crystal; symmetry; case; functional; remark; result; experiment
ScLuO3; R-3c; -; DFT-LDA; -; volume 12.7 Å³/atom; -
TlIn2P3; I-4m2, No. 119; -; DFT-LDA; -; bulk modulus 66 GPa; -
Li2SrHfGe2; P-62m, No. 189; -; PET-MAD-S 1.6+D3(BJ) (machine-learned potential); -; lowest optical phonon at the zone centre (negative if imaginary) 80.35 cm⁻¹; -
thortveitite-type magnesium pyroarsenate; -; -; DFT (PBE); -; "lattice constant a 6.647 Å; lattice constant b 8.656 Å; lattice constant c 4.830 Å; density 3.817 g/cm³; mean distance to the nearest neighbour 1.768 Å; β of the conventional cell 103.6 °"; a = 6.567, b = 8.524, c = 4.739 Å (X-ray diffraction, on the paper's own axes), density = 4.004 g/cm³ (thortveitite type, X-ray density)
LiSbS2; P4/mmm; -; WC; -; volume 19.5 Å³/atom; -
Ga5ScN6; P3m1; -; DFT-LDA; -; calculated band gap 1.98 eV; -
MoSiC2; P-4m2, No. 115; -; MACE-MPA-0 (machine-learned potential); -; bulk modulus 154 GPa; -
Sr2RuSnO6; P4/mcc, No. 124; -; DFT (PBE); doubtful: it includes the strain energy of another functional's geometry; energy of formation -1.97 eV/atom; -
HfTa2ZrSi4; Pmm2, No. 25; (001)-plane biaxial strain: +2%, cell clamped out of plane; DFT (r2SCAN); -; "mean distance to the nearest neighbour 2.757 Å; shortest distance from Si to its first shell of neighbours 2.714 Å; longest distance from Si to its first shell of neighbours 3.102 Å"; -
Sc2GaN3; I4/mmm; -; DFT-LDA; -; calculated band gap 0.23 eV; -
AlB5P6; P-62m, No. 189; -; PBE+D3(BJ); -; "lattice constant a 5.765 Å; lattice constant c 6.814 Å; density 2.259 g/cm³; mean distance to the nearest neighbour 1.895 Å; shortest distance from Al to its first shell of neighbours 2.173 Å; longest distance from Al to its first shell of neighbours 2.173 Å"; -
SiGe; I-4m2; -; DFT (PBEsol); -; energy of formation 0.22 eV/atom; -
CrVO4-type PVO4; -; [100] axis strained by -3.6%, remaining dimensions unchanged; DFT (PBE); not the ground state; calculated band gap 0.00 eV; -
PbSrSn2O6; Fm-3m, No. 225; -; DFT (r2SCAN); -; energy of formation -2.00 eV/atom; -
ordered Ge0.5Si2.5N4; I-4, No. 82; pressurized to 12 GPa; PBE0@PBE; -; calculated smallest direct gap 6.359 eV; -
Si2GeO6; C222; -; DFT (PBEsol); -; longest distance from O to its first shell of neighbours 1.749 Å; -